Simulation summary

At the anisotropic Eliashberg theory in r²SCAN level, SrErS2 (No. 166) shows a Tc within anisotropic Migdal-Eliashberg theory at the r2SCAN level of 0.0 K. According to PBEsol, VReOs6 (No. 187) has a magnetic moment of 0.0 Bohr magnetons per atom. According to r2SCAN, Sc2ZnC2 (I4/mmm) has a K0 of 127 GPa. According to HSE06 with spin-orbit coupling where it matters, at 300 K, ZrSe2S (P21/m) (carriers: electrons) has a HSE06 electron DOS mass of 0.93 mₑ. At the Boltzmann equation in PET-MAD, on a structure that the potential relaxed and DFT didn't level, delafossite CuRhO2 (No. 166) (temperature: 300) shows a directionally averaged lattice contribution to the thermal conductivity at 300 K (MLFF + BTE) of 53.91 W m-1 K-1, a maximum directional lattice thermal conductivity κ_lat at T = 300 K (BTE with MLIP force constants) of 55.21 W m-1 K-1, a lowest principal lattice thermal conductivity (LTC) at 300 K from a phonon BTE calculation with a machine learning potential (MLP) of 53.26 W m-1 K-1, a ratio of maximum to minimum directional lattice thermal conductivity at 300 K from the Boltzmann transport equation with a machine learning interatomic potential of 1.04, a direction-averaged LTC in the isotopically pure limit at 300 K (MLP-based phonon BTE) of 55.22 W m-1 K-1 and an avg. phonon linewidth/frequency (300 K, BTE, ML potential) of 3.08 %. At the HSE06 level, monoclinic zirconia (No. 14) shows a calculated minimum direct energy gap of 5.26 eV. In the lab, it shows a smallest direct gap of 5.3 eV (monoclinic, electron energy loss spectroscopy). According to PBEsol, Fe5Co4Al (R-3m) has a phonon-limited electrical resistivity at 300 K in the lowest-resistivity direction of 4.22 uOhm cm, a mean current spin polarization ⟨P⟩ (e-ph scattering only) of 87 %, a magnitude of the mean spin polarization P of the phonon-limited conductivity of 87 % and a maximum current spin polarization in any direction (electron–phonon scattering only) of 89 %. According to r²SCAN+rVV10, Sb4O4BrF3 (No. 2) has a shear modulus μ of 14 GPa and a modulus of elasticity of 35 GPa.